Crystal	Space group	System	Method	Remark	Result	experiment
boron(III) fluoride	P-1	-	HSE06+D3	-	volume 14.8 Å³ per atom	volume = 14.54 Å³/atom (diffraction)
MgZnTeSe	R3m	(10-14) surface	r2SCAN+rVV10	-	surface energy 0.68 J/m²	-
V3BN	Pnma	-	r2SCAN	-	shear modulus 153 GPa; Young's modulus 389 GPa	-
B8 baria	-	-	r2SCAN	-	lattice thermal conductivity along a at 300 K by the Boltzmann equation in r2SCAN 4.23 W/(m K); lattice thermal conductivity along b at 300 K by the Boltzmann equation in r2SCAN 4.23 W/(m K); lattice thermal conductivity along c at 300 K by the Boltzmann equation in r2SCAN 4.99 W/(m K); free path beyond which half of the heat is carried at 300 K by the Boltzmann equation in r2SCAN 9.0 nm; mean lattice thermal conductivity with one isotope of each element at 300 K by the Boltzmann equation in r2SCAN 4.49 W/(m K); share of the heat-carrying phonons' scattering that is by four-phonon collisions in r2SCAN at 300 K 10 %	BaO (Fm-3m): thermal conductivity = 3 W/(m K) (ceramic, 298 K), thermal conductivity = 3 W/(m K) (300 K, experimental value quoted from Landolt-Börnstein)
Sr2ThNb2WO12	C2/c	temperature: 600	Boltzmann equation in r2SCAN	-	mean width of the phonons, as a share of their frequency, at 600 K by the Boltzmann equation in r2SCAN 10.33 %	-
Ag2Ge2Sb2Se5S	P21	-	r2SCAN	-	density 5.48 g/cm³; energy above competing phases 80 meV/atom; cohesive energy 3.03 eV/atom	-
intermetallic CsAu2Zn	R-3m	-	r2SCAN	-	formation energy -0.30 eV per atom	-
potassium niobium nitride (KNbN2)	I-42d	(114) surface	r2SCAN	-	surface energy 1.44 J/m²	-
Na7Ca2Pd	Cmcm	(101) surface	r2SCAN	-	work function 2.92 eV	-
TaNi2TeSe	Pnma	-	r2SCAN+rVV10	-	density 9.08 g/cm³; energy above competing phases -7 meV/atom; cohesive energy 5.18 eV/atom; states at Fermi level 0.52 per eV per atom	-
zinc gallium aluminum oxide (ZnGaAlO4)	Imma	(001) surface	r2SCAN	-	ionization potential 6.58 eV	-
Y3AgCuAuTe6	Cm	-	AMSET without the carriers' screening of phonons (r2SCAN's bands fitted to HSE06's, with spin-orbit coupling)	-	mobility of holes at 900 K by AMSET 15 cm²/(V s); peak power factor with holes at 900 K by AMSET 7.0 μW/(cm K²); Seebeck coefficient with 10¹⁹ holes per cm³ at 900 K by AMSET 335 μV/K; peak figure of merit with holes at 900 K for an assumed lattice 0.43; mobility of holes at 900 K by AMSET along the second-best axis 11 cm²/(V s); rate at which polar phonons scatter holes in the pure crystal at 900 K 215.7 per ps	-
tin antimonide (Sn2Sb)	R-3m	(0001) surface	r2SCAN+rVV10	-	surface energy 0.24 J/m²	-
Sb12SiO20	I-4	-	HSE06	-	formation energy -1.38 eV per atom	-
CaPbSe2	P4/mmm	-	HSE06	-	computed band gap 1.02 eV	-
cadmium hafnium niobium oxide (Cd2HfNbO6)	R-3	-	HSE06	-	computed band gap 3.49 eV	-
TlCuPTeSe2	P2_1/c	-	r2SCAN	-	shear modulus 8 GPa; Young's modulus 22 GPa	-
hafnium selenide (Hf3Se)	Cmcm	-	r2SCAN	-	net magnetic moment 0.00 μB per atom	-
zinc beryllium selenide (ZnBe3Se4)	P-43m	-	TASK	-	computed band gap 4.05 eV	-
intermetallic CuAl4	P4/nmm	-	r2SCAN	-	formation energy -0.09 eV per atom	-
CdGaAsS	I2_12_12_1	-	r2SCAN+rVV10	-	volume 23.7 Å³ per atom	-
lithium indium gallium telluride (Li3In2GaTe6)	I-42d	-	r2SCAN	-	volume 32.3 Å³ per atom	-
sodium yttrium scandium selenide (Na2YScSe4)	R-3m	-	r2SCAN	-	density 4.24 g/cm³; energy above competing phases 11 meV/atom; cohesive energy 4.46 eV/atom	-
ScSbSe3	I4/m	carriers: electrons	HSE06	-	electron mass in HSE06, in the lightest direction 0.20 mₑ; electron mass in HSE06, in the heaviest direction 5.10 mₑ; assured density-of-states mass of the electrons in HSE06 1.63 mₑ; complexity factor of the electrons in HSE06 5.2; assured complexity factor of the electrons in HSE06 5.2; least vertical distance from the electrons' band to the next, near its edge, in HSE06 0.02 eV	-
Si3B4O12	C2	-	HSE06	-	computed least direct gap 7.72 eV	-
potassium magnesium chloride (K6MgCl8)	Fm-3m	-	r2SCAN	-	net magnetic moment 0.00 μB per atom	-
α-zirconium	P6_3/mmc	-	r2SCAN	-	shear modulus 41 GPa; Young's modulus 108 GPa	shear modulus = 35.8 GPa (polycrystal), Young's modulus = 94.5 GPa
HfZrRu2	Fm-3m	spin-orbit: if heavy	the Boltzmann equation for a metal (on r2SCAN's electron-phonon coupling, with PBEsol's spin-orbit correction)	-	phonon-limited resistivity at 300 K in r2SCAN, with any correction for spin-orbit coupling 6.48 μΩ cm; phonon-limited resistivity at 300 K along the best direction in r2SCAN, with any correction for spin-orbit coupling 6.48 μΩ cm; ratio of the highest to the lowest resistivity by direction in r2SCAN, with any correction for spin-orbit coupling 1.00; mean free path of electrons at 300 K in r2SCAN, with any correction for spin-orbit coupling 41.6 nm; Drude lifetime of the electrons at 300 K in r2SCAN, with any correction for spin-orbit coupling 45.1 fs; resistivity at 300 K of a square wire 8 nm wide in r2SCAN, with any correction for spin-orbit coupling 35.8 μΩ cm	-
Hf2AsSe2	R-3m	-	r2SCAN+D4	-	bulk modulus 43 GPa	-
lutetium magnesium chromium oxide (LuMgCrO4)	Imma	temperature: 300	r2SCAN	without scattering by spins	lattice thermal conductivity in its best direction at 300 K by the Boltzmann equation in r2SCAN 18.93 W/(m K); mean lattice thermal conductivity with one isotope of each element at 300 K by the Boltzmann equation in r2SCAN 18.05 W/(m K); lattice thermal conductivity along a at 300 K by the Boltzmann equation in r2SCAN 18.93 W/(m K); lattice thermal conductivity along b at 300 K by the Boltzmann equation in r2SCAN 17.95 W/(m K); lattice thermal conductivity along c at 300 K by the Boltzmann equation in r2SCAN 17.02 W/(m K)	-
K2Cu3S2Cl	R-3m	-	r2SCAN+rVV10	-	net magnetic moment 0.00 μB per atom	-
intermetallic Sc3Ni2Os4	I4_1/amd	-	r2SCAN	-	formation energy -0.43 eV per atom	-